{"formula": "β-O3Te", "case": "substitutional gold on the tellurium site, with 12.5% gold", "xc": "r2SCAN", "theoretical maximum bandgap in the neighbourhood of the Fermi energy [eV]": 1.536, "theoretical HOMO-LUMO energy gap ΔEHL [eV]": 0.000, "lab value": "undoped O3Te (VF3-type rhombohedral (phase I, beta-O3Te), R-3c): band gap = 3.25 eV (powder)"}
{"formula": "Br6Cu2Sn", "sg": "R-3, #148", "case": "nanosheet, 1-layer slab", "xc": "LDA", "ionization potential (IP) [eV]": 6.09}
{"formula": "Zr2TiAl3", "sg": "P63/mmc", "xc": "PET-MAD-S 1.6 (machine-learned potential)", "V/N [Å³ per atom]": 18.4}
{"formula": "MoN3Y(010) surface", "sg": "P2_1/m, #11", "case": "5.4 Å slab", "xc": "HSE06", "theoretical band gap [eV]": 2.12}